Q: What does HSE06+D3(BJ) give for the Li(S) defect in gallium(II) sulfide (space group #166) (substitution level 1/14)?
A: The calculated largest gap near E_F is 1.408 eV and the calculated energy gap between occupied and unoccupied states is 0.000 eV.
Measurements on GaS (3-layer polytype, R-3m) find a band gap of 2.55 eV (film, room-temperature photoluminescence).

Q: What does HSE12s give for FrHO (space group #36)?
A: The calculated band-gap energy is 4.6 eV.

Q: What does PET-OMat-S (machine-learned potential) give for silver indium diselenide (space group #156)?
A: The bulk modulus K is 41 GPa.
In the lab, AgInSe2 (chalcopyrite, I-42d) shows a bulk modulus of 42 GPa.

Q: What does r2SCAN give for the (100) surface of LaIrGeN (space group P4/nmm) (12.1 Å film)?
A: The near-Fermi-level density of states (DOS, window half-width ≈ 0.2 eV) is 0.269 states/eV per atom.

Task: estimate the r2SCAN-L result for the Ga(Si) defect in HfSn2SiO8 (space group #119) (substitution level 1/4) (remark: doubtful: it includes the strain energy of another functional's geometry).
Answer: energy of substitution 5.0 eV

Task: estimate the rVV10 result for HfNb2Se6 (space group #12).
Answer: softest optical mode frequency at q = 0 (negative if unstable) 53.96 1/cm

Task: estimate the PBEsol result for the Mg(Ag) defect in Pt3Ag (space group #139) (substitution level 1/8).
Answer: near-Fermi-level density of states (DOS, window half-width ≈ 0.4 eV) 1.049 states/eV per atom

Q: What does HSEsol give for the V(Ti)^{0} defect (next to 6 N) in Ti4NbCN4 (space group #166) (40-site supercell)?
A: The near-Fermi-level density of states (DOS, window half-width ≈ 0.4 eV) is 0.256 states/eV per atom.